According to r²SCAN, Ti3In4 intermetallic (I4/mmm) has an average volume per atom of 19.9 Å³/atom.
According to r²SCAN+rVV10, CsCd4As2I3 (C2) has an average volume per atom of 33.8 Å³/atom.
According to r²SCAN, CuIn5Se8 (P-4) has an average volume per atom of 28.1 Å³/atom.
At the r²SCAN+D4 level, BiAsTeSe2 (P3m1) shows an average volume per atom of 28.3 Å³/atom.
According to r²SCAN, ScPO4 (I4_1/a) has an average volume per atom of 9.6 Å³/atom. When ScPO4 (I41/amd) is measured, the volume is 10.50 Å³/atom (diffraction).
According to r²SCAN+rVV10, PtCu7 intermetallic (Fm-3m) has an average volume per atom of 11.9 Å³/atom.
At the r²SCAN level, PdHg intermetallic (Pm-3m) shows an average volume per atom of 17.5 Å³/atom. In experiments on PdHg (P4/mmm), the volume is 16.91 Å³/atom (diffraction).
According to r²SCAN, CuAuSn2 intermetallic (P-3m1) has an average volume per atom of 20.7 Å³/atom.